DFT results

formula	space group	case	observed	method	result
PbZrO3	R3c	-	PbZrO3 (Pbam): refractive index 2.18 (at 589 nm, middle principal value)	HSE06+BSE	power reflection coefficient at 589 nm 19.04 %; refractive index n (λ = 589 nm) 2.548
Ta2NbRu3	P4/mmm	pressurized to 20 GPa	-	r²SCAN	density of states N(E) averaged over approximately EF ± 0.2 eV 0.698 states/eV per atom
ScAgHfS4	Imma	-3% uniaxial strain along [010]	-	r²SCAN	theoretical direct band gap 1.043 eV
Pt3Al	Pmmn	-	Pt3Al (P4/mbm): formation enthalpy -280 kJ/mol (quoted from the de Boer 1988 and Pretorius 1991 compilations)	PBEsol	formation enthalpy -0.58 eV atom⁻¹